Computed values

formula & symmetry & system & functional & remark & highest-frequency Γ mode without LO–TO splitting [cm^-1] & lab value \\
\hline
GeSi3 & P21/m & - & optB88-vdW & without LO-TO splitting & 488 & Si0.75Ge0.25 (diamond-type random alloy, Fd-3m): highest zone-centre phonon = 502 cm⁻¹ (film, 300 K, Raman scattering) \\
Ti2CoCu & P4mm & - & PET-OMat-S (machine-learned potential) & without LO-TO splitting & 292 & - \\
rhombohedral MoSeTe & R3m, rhombohedral & - & SevenNet-0+D3(BJ) (machine-learned potential) & without LO-TO splitting & 280 & - \\
wurtzite GaSb & P63mc & - & DFT (PBE) & without LO-TO splitting & 213 & GaSb (F-43m): highest zone-centre phonon = 226 cm⁻¹ (by Raman scattering, on a bulk sample) \\
Mg3ZnO4 & Cmmm & - & DFT (PBEsol) & without LO-TO splitting & 549 & - \\
tetragonal Mn$_3$CoPdNi & P4mm, tetragonal & - & PET-OMat-S (machine-learned potential) & without LO-TO splitting & 269 & - \\
trigonal NbGaC$_2$ & P$\bar{3}$m1, trigonal & - & PET-OMAD-S (machine-learned potential) & without LO-TO splitting & 668 & - \\
monoclinic ScGaAl$_2$N$_4$ & Pm, monoclinic & +2.25% uniaxial strain along [010], other dimensions held & DFT (PBEsol) & without LO-TO splitting & 719 & - \\
tetragonal SnSi$_3$ & P$\bar{4}$m2, tetragonal & +2% biaxial strain in the (110) plane, other dimensions held & DFT (PBE) & without LO-TO splitting & 424 & - \\
cubic Cs$_2$KYCl$_6$ & Fm$\bar{3}$m, cubic & - & DFT (PBEsol) & without LO-TO splitting & 286 & - \\
BaLaPd4As4 & C2/m & - & SevenNet-l3i5 (machine-learned potential) & without LO-TO splitting & 197 & - \\
cubic NbRh$_3$ & Pm$\bar{3}$m, cubic & - & MACE-MPA-0 (machine-learned potential) & without LO-TO splitting & 191 & - \\